How well do first-principles methods describe YbF3 (Pnma)?

Volume
- calculated, DFT-PBEsol: 11.85 Å³/atom
- calculated, SCAN+rVV10: 10.98 Å³/atom
- calculated, DFT-r2SCAN: 11.82 Å³/atom
- lab: 11.68 Å³/atom (diffraction)

Formation energy
- calculated, DFT-r2SCAN: -4.123 eV/atom
- lab: -1569.8 kJ/mol, or -4.0675 eV/atom (formation enthalpy)
- lab: -1657 kJ/mol, or -4.293 eV/atom (formation enthalpy, orthorhombic)
- lab: -376 kcal/mol, or -4.08 eV/atom (formation enthalpy, 298 K)
- lab: -1655 kJ/mol, or -4.288 eV/atom (formation enthalpy)

Electronic dielectric constant
- calculated, r²SCAN shifted to the HSE06 gap: 2.31
- lab: 2.397 (along c, 295 K, polarized infrared reflectance)
- lab: 2.367 (along b, 295 K, polarized infrared reflectance)
- lab: 2.529 (along a, 295 K, polarized infrared reflectance)

Density
- calculated, DFT-PBEsol: 8.056 g/cm³
- calculated, DFT-r2SCAN: 8.08 g/cm³
- lab: 8.2 g/cm³ (293 K)
- lab: 8.168 g/cm³ (orthorhombic)
- lab: 8.19 g/cm³